{"formula": "B2 AlRu", "xc": "r²SCAN+SOC", "elastic stiffness constant C44 [GPa]": 135.2, "ν_VRH": 0.273, "polycrystalline longitudinal elastic wave velocity vl [km/s]": 6.869, "isotropic aggregate VS [km/s]": 3.836, "ΘD (elastic) [K]": 537.0, "experimental value": "Poisson's ratio = 0.28 (polycrystal, experimental column of Table 8)"}
{"formula": "WC-type niobium nitride", "xc": "DFT-LDA", "N(E) within ~0.2 eV of EF [states/eV per atom]": 0.123, "VRH shear modulus G [GPa]": 235.4, "Young's modulus (Voigt–Reuss–Hill average) [GPa]": 578.0, "elastic stiffness constant C11 [GPa]": 625.0, "elastic stiffness constant C12 [GPa]": 235.3, "elastic stiffness constant C13 [GPa]": 158.3, "experimental value": "NbN (hexagonal epsilon, P63/mmc): shear modulus = 201 GPa (ceramic, 300 K, ultrasonic measurements); NbN (ε, hexagonal, P63/mmc): Young's modulus = 480 GPa"}
{"formula": "KGaF4 (potassium tetrafluorogallate)", "sg": "I-4m2", "xc": "HSE03", "computed minimum direct energy gap [eV]": 7.236}
{"formula": "Al5GaP6", "sg": "Cm", "case": "+3% biaxial strain in the (100) plane", "xc": "GFN1-xTB (tight binding)", "energy difference ΔE with respect to the unstrained lattice [meV per atom]": 11.47, "average in-plane normal stress (+ tensile, − compressive) [GPa]": 2.734}